DFT results

At the r²SCAN level, YbNi2H6 (space group C2/m) (remark: the magnetic order is undecided) shows a site magnetic moment (max.) of 0.30 μ_B, a saturation magnetisation μ_0M_s of 0.00 T, an unsigned degree of spin polarisation at EF of 0.0 % and an energy of the lowest non-ferromagnetic order relative to the ferromagnetic state of -1 meV per magnetic atom.
At the r²SCAN level, Sr2GdNbO6 (space group P21/c) (remark: the magnetic order is undecided) shows a site magnetic moment (max.) of 6.84 μ_B, a saturation magnetisation μ_0M_s of 0.57 T and an energy of the lowest non-ferromagnetic order relative to the ferromagnetic state of 0.0 meV per magnetic atom.
According to r²SCAN, Zn2VMoO6 (space group R3, #146) has a site magnetic moment (max.) of 1.43 μ_B, a saturation magnetisation μ_0M_s of 0.34 T, an unsigned degree of spin polarisation at EF of 100 % and an energy of the lowest non-ferromagnetic order relative to the ferromagnetic state of 21 meV per magnetic atom.
At the r²SCAN level, GdPtSi2 (space group Cmcm, #63) shows a site magnetic moment (max.) of 7.09 μ_B, a saturation magnetisation μ_0M_s of 0.00 T, an unsigned degree of spin polarisation at EF of 0.0 % and an energy of the lowest non-ferromagnetic order relative to the ferromagnetic state of -8 meV per magnetic atom.
According to r²SCAN, Ni3TeO6 (space group R3, #146) (remark: the magnetic order is undecided) has a site magnetic moment (max.) of 1.63 μ_B, a saturation magnetisation μ_0M_s of 0.00 T and an energy of the lowest non-ferromagnetic order relative to the ferromagnetic state of -18 meV per magnetic atom. In experiments on Ni3TeO6 (R3), the ordered moment is 2.03 μB (for Ni, neutron powder diffraction).
According to r2SCAN+U+rVV10, Rb2CoI4 (space group P21/m, #11) has a site magnetic moment (max.) of 2.58 μ_B, a saturation magnetisation μ_0M_s of 0.00 T and an energy of the lowest non-ferromagnetic order relative to the ferromagnetic state of -1 meV per magnetic atom.
At the r2SCAN+D4 level, NbSe2 (space group P-3m1, #164) shows a site magnetic moment (max.) of 0.18 μ_B, a saturation magnetisation μ_0M_s of 0.01 T and an unsigned degree of spin polarisation at EF of 4 %.
According to GGA-PBE, K2FeF6 (space group Fm-3m, #225) has a site magnetic moment (max.) of 1.59 μ_B, a saturation magnetisation μ_0M_s of 0.16 T and an unsigned degree of spin polarisation at EF of 100 %.
At the r2SCAN+rVV10 level, VO (space group Pmmn, #59) shows a site magnetic moment (max.) of 2.03 μ_B, a saturation magnetisation μ_0M_s of 0.00 T and an energy of the lowest non-ferromagnetic order relative to the ferromagnetic state of -476.6 meV per magnetic atom.
At the r2SCAN+U level, KMo2O6 (space group P4/m, #83) (remark: the magnetic order is undecided) shows a site magnetic moment (max.) of 0.32 μ_B, a saturation magnetisation μ_0M_s of 0.03 T and an unsigned degree of spin polarisation at EF of 2 %.
At the r²SCAN level, CsMnAs (space group P4/nmm, #129) shows a site magnetic moment (max.) of 4.11 μ_B, a saturation magnetisation μ_0M_s of 0.00 T and an energy of the lowest non-ferromagnetic order relative to the ferromagnetic state of -322.1 meV per magnetic atom. In experiments on it, the ordered moment is 4.07 μB (powder, for Mn, 10 K, neutron diffraction).
According to r²SCAN, BaEuNb2O6 (space group P4/mmm, #123) (remark: the magnetic order is undecided) has a site magnetic moment (max.) of 6.82 μ_B, a saturation magnetisation μ_0M_s of 0.58 T, an unsigned degree of spin polarisation at EF of 3 % and an energy of the lowest non-ferromagnetic order relative to the ferromagnetic state of 4 meV per magnetic atom.
At the GGA-PBE level, EuRhO3 (space group Pnma) shows a site magnetic moment (max.) of 6.13 μ_B, a saturation magnetisation μ_0M_s of 1.15 T, an unsigned degree of spin polarisation at EF of 100 % and an energy of the lowest non-ferromagnetic order relative to the ferromagnetic state of 34 meV per magnetic atom.
According to r2SCAN+rVV10, VOBr2 (space group Immm, #71) has a site magnetic moment (max.) of 0.80 μ_B, a saturation magnetisation μ_0M_s of 0.00 T and an energy of the lowest non-ferromagnetic order relative to the ferromagnetic state of -1 meV per magnetic atom.
At the PBE+U level, LiCr2O4 (space group C2/m, #12) (remark: the magnetic order is undecided) shows a site magnetic moment (max.) of 2.21 μ_B, a saturation magnetisation μ_0M_s of 0.80 T, an unsigned degree of spin polarisation at EF of 100 % and an energy of the lowest non-ferromagnetic order relative to the ferromagnetic state of 3 meV per magnetic atom.
At the r²SCAN level, KRh(PO4)2 (space group C2/m, #12) shows a site magnetic moment (max.) of 0.70 μ_B, a saturation magnetisation μ_0M_s of 0.00 T and an energy of the lowest non-ferromagnetic order relative to the ferromagnetic state of -44 meV per magnetic atom.
At the r²SCAN level, Cr2WMoO8 (space group C2, #5) shows a site magnetic moment (max.) of 2.95 μ_B, a saturation magnetisation μ_0M_s of 0.00 T and an energy of the lowest non-ferromagnetic order relative to the ferromagnetic state of -23 meV per magnetic atom.
At the r2SCAN+U level, Ag2Mn3O8 (space group R3m) shows a site magnetic moment (max.) of 2.69 μ_B, a saturation magnetisation μ_0M_s of 0.52 T, an unsigned degree of spin polarisation at EF of 99 % and an energy of the lowest non-ferromagnetic order relative to the ferromagnetic state of 39 meV per magnetic atom.
At the r2SCAN+U+rVV10 level, Fe2MoI6 (space group P-1, #2) shows a site magnetic moment (max.) of 3.61 μ_B, a saturation magnetisation μ_0M_s of 0.00 T and an energy of the lowest non-ferromagnetic order relative to the ferromagnetic state of -11.9 meV per magnetic atom.
At the r²SCAN level, NaVO(AsO4) (space group P21/c, #14) shows a site magnetic moment (max.) of 0.71 μ_B, a saturation magnetisation μ_0M_s of 0.00 T and an energy of the lowest non-ferromagnetic order relative to the ferromagnetic state of -3 meV per magnetic atom.
According to r²SCAN, LuNpF8 (space group P422, #89) (remark: the magnetic order is undecided) has a site magnetic moment (max.) of 1.79 μ_B, a saturation magnetisation μ_0M_s of 0.19 T and an energy of the lowest non-ferromagnetic order relative to the ferromagnetic state of 0.0 meV per magnetic atom.
At the r2SCAN+U level, Mn2FeCr3O8 (space group R-3m, #166) shows a site magnetic moment (max.) of 3.99 μ_B.
At the r²SCAN level, MgMn4CoNi4 (space group P4/m, #83) shows a site magnetic moment (max.) of 3.57 μ_B, a saturation magnetisation μ_0M_s of 1.78 T and an unsigned degree of spin polarisation at EF of 99 %.
At the GGA-PBE level, MnNiAs (space group Pnma) shows a site magnetic moment (max.) of 3.20 μ_B, a saturation magnetisation μ_0M_s of 0.00 T, an unsigned degree of spin polarisation at EF of 0.0 % and an energy of the lowest non-ferromagnetic order relative to the ferromagnetic state of -44.1 meV per magnetic atom.